Simulation summary

With DFT-r2SCAN, we obtain for Cu3AsSe4 (Pmn2_1) a formation energy per atom of -0.19 eV per atom. When Cu3AsSe4 (I-42m) is measured, the formation enthalpy is -150 kJ/mol, or -0.19 eV per atom (at 298 K, by electromotive force measurements).
With DFT-r2SCAN, we obtain for the (100) surface of molybdenum cobalt nickel silicide (Mo3CoNi2Si3) (Imm2) (film thickness 7.4 Å) a surface energy of 1.96 J/m².
With DFT-r2SCAN, we obtain for Sc8Ir2Cu3AuIn2 (Pm) an average bond length from Cu to its 14 closest atoms of 3.082 Å and an average bond length from Au to its 14 closest atoms of 3.115 Å.
With DFT-PBEsol, we obtain for zirconium nickel boride (ZrNiB4) (Cmmm) (remark: without LO-TO splitting) a highest phonon wavenumber at q = 0 (without LO–TO splitting) of 997 cm^-1.
Calculations on the neutral V(Zr) defect in HfZrCGe (P-6m2) (32-atom simulation cell, with respect to the elemental phases) with DFT-HSE06 (remark: doubtful: it includes the strain energy of another functional's geometry) yield a defect formation enthalpy ΔHf of 4.84 eV.
With DFT-PBEsol, we obtain for In substituting for Sn in La4SnSe3 (I4/mmm) (1 in 4) a density of states within about 0.4 eV of the Fermi energy of 0.483 states/eV per atom.
With rev-vdW-DF2, we obtain for a nanosheet of indium rhodium bromide (InRhBr6) (C2) (thickness 1 layer) a CBM effective mass of 2.35 mₑ.
With WC, we obtain for the Sb(Te) defect (next to 2 Nb and 1 V) in a sheet of niobium vanadium telluride (Nb3VTe8) (12.5% Sb substitution) (remark: not the ground state) a density of states within about 0.4 eV of the Fermi energy of 0.652 states/eV per atom, an electron spin polarization in an energy window around EF of 7.75 %, a net spin magnetic moment per cell of 2.139 Bohr magnetons and a largest local spin magnetic moment μ_spin of 1.427 Bohr magnetons.
With DFT-PBEsol, we obtain for the In-Sn compound In3Sn (I4/mmm) a V/N of 25.8 Å^3/atom.
With r²SCAN+rVV10, we obtain for Bi substituting for La in a sheet of LaFI2 (1 in 9) an electron affinity of 3.67 eV.
With DFT-HSE06, we obtain for a neutral As vacancy (site 5 of 8) in In5Ga3As8 (Pm) (32-atom cell, from the pure elements) (remark: doubtful: it includes the strain energy of another functional's geometry) a defect formation enthalpy ΔHf of 2.88 eV.
With DFT (LDA), we obtain for the Pt-Zn compound Pt7Zn2 (P-31m) a density of states within about 0.4 eV of the Fermi energy of 0.727 states/eV per atom.